DFT results

1. tetragonal SnMgCu$_2$Te$_4$ (space group I$\bar{4}$, #82): r2SCAN+rVV10 compression modulus 50 GPa
2. fcc La, NSP calculation: DFT (r2SCAN) compression modulus 23 GPa; vs experiment: La (fcc, Fm-3m): bulk modulus 24.8 GPa
3. rhombohedral Bi$_4$SeS$_2$ (space group R$\bar{3}$m, #166): r2SCAN+rVV10 compression modulus 39 GPa
4. rhombohedral In$_2$O$_3$: r2SCAN+rVV10 compression modulus 181 GPa; vs experiment: bulk modulus 176 GPa (powder, room-temperature X-ray diffraction in a diamond anvil cell)
5. tetragonal InAgBa$_2$O$_4$ (space group P4/mmm, #123): DFT (r2SCAN) compression modulus 88 GPa
6. rhombohedral SnMgF$_6$ (space group R$\bar{3}$, #148): DFT (r2SCAN) compression modulus 22 GPa
7. hexagonal Os$_3$Cr (space group P6$_3$/mmc, #194): DFT (r2SCAN) compression modulus 338 GPa
8. rhombohedral Ti$_4$ScN$_5$ (space group R$\bar{3}$m, #166): DFT (r2SCAN) compression modulus 279 GPa
9. orthorhombic TaScC (space group Pmmn, #59): DFT (r2SCAN) compression modulus 135 GPa
10. monoclinic Li$_4$B$_2$O$_5$ (space group C2/c, #15): DFT (r2SCAN) compression modulus 74 GPa
11. tetragonal Zr$_2$Ge (space group I4/mcm, #140): DFT (r2SCAN) compression modulus 127 GPa
12. Ag2In2SeS3 (space group C2): r2SCAN+rVV10 compression modulus 58 GPa
13. RbK2Cu3As2 (space group R-3m): DFT (r2SCAN) compression modulus 27 GPa
14. Cr2B3 (space group Cmcm): DFT (r2SCAN) compression modulus 213 GPa
15. hexagonal HgRbAs (space group P6$_3$/mmc, #194): r2SCAN+rVV10 compression modulus 31 GPa
16. rhombohedral Ag$_7$Na$_6$ (space group R$\bar{3}$m, #166): DFT (r2SCAN) compression modulus 36 GPa